Computed values

Compound & Symmetry & System & Method & Remark & Result & experimental value \\
\hline
rock-salt indium nitride & - & under an applied pressure of 3 GPa & GGA-PBE & - & shear modulus (VRH average) 100.9 GPa; VRH-averaged elastic modulus E 253.5 GPa; enthalpy relative to the wurtzite phase 161.1 meV/atom & - \\
Al$_{2}$LaO$_{6}$Y & P4/mmm & - & SevenNet-0 (machine-learned potential) & - & shear modulus (VRH average) 108.0 GPa; VRH-averaged elastic modulus E 273.2 GPa; C$_{11}$ 324.9 GPa; C$_{12}$ 130.3 GPa; C$_{13}$ 125.3 GPa; C$_{33}$ 328.8 GPa & - \\
hafnium diselenide (HfSe$_{2}$) & Pa-3 & - & PBE+D3(BJ) & - & shear modulus (VRH average) 32.38 GPa; VRH-averaged elastic modulus E 87.01 GPa; total energy relative to the octahedrally coordinated 1T polytype 290.6 meV/atom & - \\
GeRu$_{4}$Si$_{3}$ & Pm & - & PET-OMat-S (machine-learned potential) & - & shear modulus (VRH average) 96.97 GPa; VRH-averaged elastic modulus E 251.6 GPa; isotropic Poisson ratio (VRH) 0.297; v$_{L}$ (polycrystal) 6.351 km s⁻¹; speed of sound (shear waves, polycrystal) 3.410 km s⁻¹; θ$_{D}$ from the mean sound velocity 470.7 K & - \\
Al$_{2}$Cu$_{2}$SSe$_{3}$ & C2 & - & PET-OMAD-S (machine-learned potential) & - & shear modulus (VRH average) 27.91 GPa; VRH-averaged elastic modulus E 74.38 GPa & - \\
Sc3GaSi & Pm-3m & - & PBE+rVV10L & - & shear modulus (VRH average) 40.16 GPa; VRH-averaged elastic modulus E 98.68 GPa; C$_{11}$ 173.8 GPa; C$_{12}$ 3.99 GPa; C$_{44}$ 23.05 GPa; isotropic Poisson ratio (VRH) 0.229 & - \\
O$_{4}$SiSn & F-43m & - & GGA-PBEsol & - & shear modulus (VRH average) 22.67 GPa; VRH-averaged elastic modulus E 63.63 GPa; C$_{11}$ 124.3 GPa; C$_{12}$ 101.9 GPa; C$_{44}$ 36.23 GPa & - \\
AlN$_{2}$Sc & R-3m & - & PET-MAD-S 1.6 (machine-learned potential) & - & shear modulus (VRH average) 172.1 GPa; VRH-averaged elastic modulus E 409.4 GPa; C$_{11}$ 471.8 GPa; C$_{12}$ 110.9 GPa; C$_{13}$ 73.35 GPa; C$_{33}$ 515.9 GPa & - \\
rock-salt lead selenide & Fm-3m & - & GFN1-xTB (tight binding) & - & shear modulus (VRH average) 48.19 GPa; VRH-averaged elastic modulus E 124.0 GPa; C$_{11}$ 289.3 GPa; C$_{12}$ 0.38 GPa; C$_{44}$ 18.04 GPa; isotropic Poisson ratio (VRH) 0.286 & shear modulus 26.2 GPa (isotropic average of measured elastic constants), Young's modulus 64.3 GPa (polycrystal, resonant ultrasound spectroscopy), C11 117.8 GPa (cubic, single crystal, 298 K), C12 19 GPa (cubic), C44 15.53 GPa (cubic, single crystal, 298 K), Poisson's ratio 0.29 (rock salt, ultrasonic sound velocity) \\
metacinnabar (mercury sulfide) & - & - & DFT-LDA & - & shear modulus (VRH average) 10.95 GPa; VRH-averaged elastic modulus E 31.23 GPa; C$_{44}$ 17.41 GPa; speed of sound (shear waves, polycrystal) 1.187 km s⁻¹; θ$_{D}$ from the mean sound velocity 137.6 K & C44 26.4 GPa (cubic); HgS (cinnabar, P3121): transverse speed of sound 1.27 km/s; HgS (phase not stated): Debye temperature 152 K (calorimetric, extrapolated to 0 K) \\
V3InO6 & R3 & - & MACE-MPA-0 (machine-learned potential) & doubtful & shear modulus (VRH average) 11.90 GPa; VRH-averaged elastic modulus E 32.84 GPa; C$_{11}$ 108.1 GPa; C$_{12}$ 74.50 GPa; C$_{13}$ 22.78 GPa; C$_{33}$ 39.38 GPa & - \\
monoclinic HfO2 & P21/c & - & PET-OMAD-S (machine-learned potential) & - & shear modulus (VRH average) 101.6 GPa; VRH-averaged elastic modulus E 259.7 GPa & shear modulus 109.2 GPa (powder, sonic resonance at room temperature), Young's modulus 240 GPa (monoclinic, 298 K) \\
tin (Sn) & P6$_{3}$/mmc & - & GGA-PBEsol & - & shear modulus (VRH average) 22.24 GPa; VRH-averaged elastic modulus E 56.78 GPa; C$_{11}$ 74.29 GPa; C$_{12}$ 29.76 GPa; C$_{13}$ 22.44 GPa; C$_{33}$ 82.68 GPa & Sn (tetragonal, I41/amd): shear modulus 18.4 GPa, Young's modulus 54.3 GPa (polycrystal) \\
GeMg$_{2}$O$_{6}$Sn & R3 & - & MACE-MPA-0 (machine-learned potential) & - & shear modulus (VRH average) 80.55 GPa; VRH-averaged elastic modulus E 205.0 GPa; C$_{11}$ 297.1 GPa; C$_{12}$ 119.9 GPa; C$_{13}$ 75.03 GPa; C$_{33}$ 235.1 GPa & - \\
zirconium silicate (ZrSiO$_{4}$) & P2 & - & GGA-PBEsol & - & shear modulus (VRH average) 11.94 GPa; VRH-averaged elastic modulus E 32.41 GPa; isotropic Poisson ratio (VRH) 0.358; v$_{L}$ (polycrystal) 4.078 km s⁻¹; speed of sound (shear waves, polycrystal) 1.920 km s⁻¹ & ZrSiO4 (phase not stated): shear modulus 109 GPa (isotropic average); ZrSiO4 (zircon, I41/amd): Young's modulus 206 GPa, Poisson's ratio 0.25 (298 K); ZrSiO4 (zircon, metamict): longitudinal speed of sound 8.308 km/s (single crystal, 298 K, metamict (radiation-damaged), Hill average from single-crystal elastic constants, ultrasonic pulse), transverse speed of sound 4.479 km/s (single crystal, 298 K, metamict (radiation-damaged), Hill average from single-crystal elastic constants, ultrasonic pulse) \\
Hg4SSe3 & Pm & - & SevenNet-0 (machine-learned potential) & - & shear modulus (VRH average) 9.08 GPa; VRH-averaged elastic modulus E 25.46 GPa & - \\
CoCu & Pm-3m & - & MEAM (force field) & - & shear modulus (VRH average) 42.04 GPa; VRH-averaged elastic modulus E 115.7 GPa; total-energy difference E − E_C2/m 142.5 meV/atom; isotropic Poisson ratio (VRH) 0.376 & - \\
Al2AsSb & P3m1 & - & MACE-MPA-0 (machine-learned potential) & - & shear modulus (VRH average) 28.74 GPa; VRH-averaged elastic modulus E 74.52 GPa; C$_{11}$ 97.30 GPa; C$_{12}$ 41.93 GPa; C$_{13}$ 38.00 GPa; C$_{33}$ 121.0 GPa & - \\
PtSiZr & F-43m & lattice parameters set to TiPtSi values & GGA-PBEsol & - & shear modulus (VRH average) 80.29 GPa; VRH-averaged elastic modulus E 218.8 GPa; C$_{11}$ 352.9 GPa; C$_{12}$ 221.6 GPa; C$_{44}$ 91.88 GPa & - \\
Ti3Pb2S2 & R-3m & - & SevenNet-0 (machine-learned potential) & - & shear modulus (VRH average) 28.37 GPa; VRH-averaged elastic modulus E 74.92 GPa; C$_{11}$ 101.1 GPa; C$_{12}$ 53.50 GPa; C$_{13}$ 43.25 GPa; C$_{33}$ 148.3 GPa & - \\
Bi$_{2}$CdS$_{4}$ & I-42d & - & PET-OMAD-S (machine-learned potential) & - & shear modulus (VRH average) 19.88 GPa; VRH-averaged elastic modulus E 52.63 GPa; C$_{11}$ 89.36 GPa; C$_{12}$ 28.77 GPa; C$_{13}$ 37.32 GPa; C$_{33}$ 64.38 GPa & - \\
Fe$_{3}$NiO$_{6}$ & R3 & - & CHGNet 0.3.0 (machine-learned potential) & - & shear modulus (VRH average) 47.89 GPa; VRH-averaged elastic modulus E 125.2 GPa; C$_{11}$ 187.1 GPa; C$_{12}$ 86.44 GPa; C$_{13}$ 73.37 GPa; C$_{33}$ 145.3 GPa & - \\
AgLiTe & F-43m & - & MACE-MPA-0 (machine-learned potential) & - & shear modulus (VRH average) 13.25 GPa; VRH-averaged elastic modulus E 35.43 GPa; C$_{11}$ 47.73 GPa; C$_{12}$ 30.56 GPa; C$_{44}$ 17.71 GPa; isotropic Poisson ratio (VRH) 0.337 & - \\
YbMn2SbBi & P3m1 & - & MACE-MPA-0 (machine-learned potential) & - & shear modulus (VRH average) 11.92 GPa; VRH-averaged elastic modulus E 32.23 GPa; C$_{11}$ 56.26 GPa; C$_{12}$ 24.47 GPa; C$_{13}$ 26.72 GPa; C$_{33}$ 57.25 GPa & - \\
CdHg$_{4}$SeTe$_{4}$ & R3m & - & Stillinger-Weber (force field) & - & shear modulus (VRH average) 16.14 GPa; VRH-averaged elastic modulus E 43.14 GPa; C$_{11}$ 67.89 GPa; C$_{12}$ 33.54 GPa; C$_{13}$ 30.84 GPa; C$_{33}$ 69.65 GPa & - \\
AlBGaP$_{3}$ & P3m1 & - & PET-MAD-S 1.6 (machine-learned potential) & - & shear modulus (VRH average) 64.00 GPa; VRH-averaged elastic modulus E 157.4 GPa; C$_{11}$ 177.0 GPa; C$_{12}$ 54.96 GPa; C$_{13}$ 40.40 GPa; C$_{33}$ 255.5 GPa & - \\
CoNi$_{3}$ & Cmmm & - & MEAM (force field) & - & shear modulus (VRH average) 95.01 GPa; VRH-averaged elastic modulus E 246.8 GPa; isotropic Poisson ratio (VRH) 0.299; v$_{L}$ (polycrystal) 6.103 km s⁻¹; speed of sound (shear waves, polycrystal) 3.269 km s⁻¹; θ$_{D}$ from the mean sound velocity 489.1 K & - \\
N$_{2}$NbTi & C2/m & - & PET-OMAD-S (machine-learned potential) & - & shear modulus (VRH average) 123.6 GPa; VRH-averaged elastic modulus E 322.8 GPa & - \\
3R-molybdenum disulfide & R3m & - & PBE+D3(BJ) & - & shear modulus (VRH average) 46.25 GPa; VRH-averaged elastic modulus E 111.4 GPa; C$_{11}$ 234.1 GPa; C$_{12}$ 57.22 GPa; C$_{13}$ 15.51 GPa & MoS2 (phase not stated): Young's modulus 270 GPa (2D material) \\
CoIr$_{7}$Sc$_{4}$ & C2/m & - & MACE-MPA-0 (machine-learned potential) & - & shear modulus (VRH average) 76.98 GPa; VRH-averaged elastic modulus E 206.0 GPa & - \\
Co$_{3}$Mo & Pm-3m & - & r²SCAN & doubtful & shear modulus (VRH average) 139.0 GPa; VRH-averaged elastic modulus E 355.8 GPa; C$_{11}$ 386.4 GPa; C$_{12}$ 210.8 GPa; C$_{44}$ 189.2 GPa; isotropic Poisson ratio (VRH) 0.280 & - \\
K2TaBiO6 & P4/mmm & - & PET-MAD-S 1.6 (machine-learned potential) & - & shear modulus (VRH average) 108.4 GPa; VRH-averaged elastic modulus E 259.8 GPa; C$_{11}$ 363.4 GPa; C$_{12}$ 46.43 GPa; C$_{13}$ 35.78 GPa; C$_{33}$ 332.6 GPa & - \\